First-principles data

Within PBE, ordered CuIn0.5Ga0.5O2 in No. 164 is found to have a bulk modulus B of 130 GPa.
ordered Sn0.25Ge0.125Si0.625 in No. 6 (+4.5% biaxial (100) strain at constant perpendicular cell length) was studied in r²SCAN, where its theoretical energy gap equals 0.0 eV.
Within r²SCAN, Ta2NbWSe8 in No. 10 is found to have a theoretical energy gap of 0.0 eV.
Within PBEsol, HfTi2VS8 in P2/m is found to have an atomic volume of 18 A^3/atom.
Ti3W2Al11 in No. 99 (-0.8% uniaxial strain parallel to [110]) was studied in PBEsol, where its a-axis length equals 3.827 angstrom, its unit-cell edge length c equals 16.51 angstrom, its density ρ equals 5.549 g/cm3, its average nearest-neighbour interatomic distance equals 2.695 angstrom, its minimum first-shell coordination distance d_min of Al equals 2.695 angstrom and its largest Al–ligand distance in the first coordination shell equals 2.872 angstrom.
Within PBEsol, BaSnP2O8 in No. 12 is found to have a minimum first-shell coordination distance d_min of Sn of 2.011 angstrom and a largest Sn–ligand distance in the first coordination shell of 2.060 angstrom.
Within HSE06@PBE, Ga2AsCl in No. 31 (+2% biaxial (001) strain at constant perpendicular cell length) is found to have a theoretical energy gap of 1.3 eV.
m-HfO2 (pressure: 3 GPa) was studied in HSE06@PBE, where its theoretical energy gap equals 6.0 eV. In the lab, HfO2 (monoclinic, P21/c) at ambient pressure shows a band gap of 5.8 eV.
Within PBE, ordered In0.5Ga0.25Al0.25N in No. 156 (pressure: 12 GPa) is found to have an atomic volume of 13 A^3/atom.
Within PBE+rVV10L, ordered Sn0.5Ge0.5 in No. 166 (+0.75% uniaxial strain parallel to [11-20]) is found to have a near-Fermi-level density of states (DOS, window half-width ≈ 0.2 eV) of 0.063 states/eV per atom.
CdCl2-type NiCl2 (pressure: 3 GPa) was studied in rev-vdW-DF2, where its atomic volume equals 18 A^3/atom. As measured, NiCl2 (R-3m) at ambient pressure has a volume of 20.31 Å³/atom (diffraction).
Ti3VO8 in No. 12 (+1.5% uniaxial strain parallel to [010]) was studied in r²SCAN, where its maximum local spin moment equals 0.946 Bohr magnetons.